First-principles data

| Compound | Symmetry | Case | experiment | Theory | Remark | Result |
|---|---|---|---|---|---|---|
| Fe6Ga2B | Fm-3m | double counting: fixed, bands: r2scan, kelvin: 600, wavelength: 5000 | - | r²SCAN+DMFT at 600 K with a fixed double counting | - | paramagnetic gap from the DMFT optics calculation 0.0 eV; DMFT reflectance at 5000 nm 85 %; absorption coefficient at a wavelength of 5000 nm from dynamical mean-field theory 30.0 per μm; ∫σ_DMFT(ω)dω/∫σ_band(ω)dω for ħω below 0.5 eV 79 %; flat-surface solar absorptivity calculated by DMFT 42.3 %; light transmittance τ_v (metal film, thickness 10 nm, DMFT) 25 % |
| TaV2N3 | No. 12 | double counting: following, bands: r2scan, kelvin: 600, wavelength: 633 | - | r²SCAN+DMFT at 600 K with no U on the anions | as a metal, which may be false | paramagnetic gap from the DMFT optics calculation 0.0 eV; DMFT reflectance at 633 nm 55 %; absorption coefficient at a wavelength of 633 nm from dynamical mean-field theory 63.5 per μm; ∫σ_DMFT(ω)dω/∫σ_band(ω)dω for ħω below 0.5 eV 56 %; solar absorptance α_s of the smooth metallic surface (DMFT) 41 %; DMFT luminous transmittance of a 10 nm thick film 31.6 % |
| MnFe4Si3 | No. 229 | double counting: fixed, bands: r2scan, kelvin: 600, wavelength: 5000 | - | r²SCAN+DMFT at 600 K with a fixed double counting | - | paramagnetic gap from the DMFT optics calculation 0.0 eV; DMFT reflectance at 5000 nm 72 %; absorption coefficient at a wavelength of 5000 nm from dynamical mean-field theory 15.1 per μm; ∫σ_DMFT(ω)dω/∫σ_band(ω)dω for ħω below 0.5 eV 43 %; flat-surface solar absorptivity calculated by DMFT 45.7 %; light transmittance τ_v (metal film, thickness 10 nm, DMFT) 19 % |
| Co3In2O8 | C2/m | double counting: following, bands: r2scan, kelvin: 600, wavelength: 5000 | - | r²SCAN+DMFT at 600 K with no U on the anions | - | paramagnetic gap from the DMFT optics calculation 0.0 eV; DMFT reflectance at 5000 nm 55 %; solar absorptance α_s of the smooth metallic surface (DMFT) 75.8 %; light transmittance τ_v (metal film, thickness 10 nm, DMFT) 61 % |
| Mn3Fe3Ga2 | No. 115 | double counting: fixed, bands: r2scan, kelvin: 600, wavelength: 5000 | - | r²SCAN+DMFT at 600 K with a fixed double counting | - | paramagnetic gap from the DMFT optics calculation 0.0 eV; DMFT reflectance at 5000 nm 83 %; absorption coefficient at a wavelength of 5000 nm from dynamical mean-field theory 26.3 per μm; ∫σ_DMFT(ω)dω/∫σ_band(ω)dω for ħω below 0.5 eV 57 %; flat-surface solar absorptivity calculated by DMFT 38.2 %; light transmittance τ_v (metal film, thickness 10 nm, DMFT) 23 % |
| CaMnO3 | No. 62 | double counting: following, kelvin: 600, wavelength: 248 | CaMnO3 (Pnma): band gap = 1.55 eV (onset of optical conductivity) | r²SCAN+DMFT at 600 K with no U on the anions | - | paramagnetic gap from the DMFT optics calculation 1.3 eV |
| HfTi5N5 | Cm | double counting: following, bands: r2scan, kelvin: 600, wavelength: 5000 | - | r²SCAN+DMFT at 600 K with no U on the anions | - | paramagnetic gap from the DMFT optics calculation 0.0 eV; DMFT reflectance at 5000 nm 86 %; absorption coefficient at a wavelength of 5000 nm from dynamical mean-field theory 29.6 per μm; ∫σ_DMFT(ω)dω/∫σ_band(ω)dω for ħω below 0.5 eV 100 %; flat-surface solar absorptivity calculated by DMFT 34.6 %; light transmittance τ_v (metal film, thickness 10 nm, DMFT) 31 % |
| 6H-perovskite Ba3MgIr2O9 | - | double counting: following, kelvin: 600, wavelength: 633 | - | r²SCAN+DMFT at 600 K with no U on the anions | - | paramagnetic gap from the DMFT optics calculation 0.0 eV; ∫σ_DMFT(ω)dω/∫σ_band(ω)dω for ħω below 0.5 eV 91 %; solar absorptance α_s of the smooth metallic surface (DMFT) 75 %; light transmittance τ_v (metal film, thickness 10 nm, DMFT) 79 % |